Simulation summary

* monoclinic Zn2GeSiAs4 (Pc): DFT-HSE06 mean atomic volume 22.2 Å^3/atom
* orthorhombic BeNb2Si3 (Amm2): DFT-r2SCAN mean atomic volume 14.2 Å^3/atom
* trigonal Al3Ga2SeI9 (P3): DFT-r2SCAN mean atomic volume 52.1 Å^3/atom
* Hg2CoMoO6 (P-1): r2SCAN+U mean atomic volume 15.7 Å^3/atom
* Ho3Mn2Ni7 (R-3m): DFT-r2SCAN mean atomic volume 14.6 Å^3/atom
* Mo2CH (P-3m1): DFT-r2SCAN mean atomic volume 9.7 Å^3/atom
* monoclinic VNbTe2Cl6O2F8 (Pm): r2SCAN+rVV10 mean atomic volume 18.1 Å^3/atom
* Ga3O4 (C2/m): DFT-r2SCAN mean atomic volume 12.9 Å^3/atom
* monoclinic Si13As9 (P2/m): DFT-r2SCAN mean atomic volume 26.0 Å^3/atom
* orthorhombic Mn3BaO4 (Pmmm): r2SCAN+U mean atomic volume 13.3 Å^3/atom
* cubic NbZr6N8 (Fm-3m): DFT-r2SCAN mean atomic volume 12.5 Å^3/atom
* tetragonal Pd2Ca2Ge (P4/mbm): DFT-r2SCAN mean atomic volume 21.0 Å^3/atom
* Ag2SiS3 (Cmc21): DFT-r2SCAN mean atomic volume 21.3 Å^3/atom
* rhombohedral Sn4CuPtIr2Ta3Sr (R3m): DFT-r2SCAN mean atomic volume 21.4 Å^3/atom
* NbSe2 (R-3m): r2SCAN+D4 mean atomic volume 22.8 Å^3/atom; vs measured: NbSe2 (P-6m2): volume = 21.56 Å³/atom (diffraction)
* tetragonal RuB (I41md): DFT-r2SCAN mean atomic volume 10.1 Å^3/atom
* orthorhombic Ag3AsS4 (Pmn21): r2SCANh mean atomic volume 22.6 Å^3/atom; vs measured: volume = 22.33 Å³/atom (diffraction)
* 1T-RhTe2: r2SCAN+rVV10 mean atomic volume 24.0 Å^3/atom; vs measured: RhTe2 (Pa-3): volume = 22.27 Å³/atom (diffraction)
* BeSn2O5 (Cmcm): DFT-HSE06 mean atomic volume 11.6 Å^3/atom
* CaFe2O4-type Ga2CaO4: r2SCAN0 mean atomic volume 10.1 Å^3/atom; vs measured: Ga2CaO4 (P21/c): volume = 13.29 Å³/atom (diffraction)
* orthorhombic BiCdSrCs2As (Pmc21): PBE0 mean atomic volume 36.8 Å^3/atom
* W3O5(PO4)2 (P21/c): r2SCAN+rVV10 mean atomic volume 13.8 Å^3/atom; vs measured: W3O5(PO4)2 (Pnma): volume = 13.77 Å³/atom (diffraction)
* orthorhombic LaBO3 (Pmma): DFT-r2SCAN mean atomic volume 13.3 Å^3/atom; vs measured: LaBO3 (Pnma): volume = 12.52 Å³/atom (diffraction)
* monoclinic Nb3La3Sr2O14 (C2): DFT-r2SCAN mean atomic volume 14.6 Å^3/atom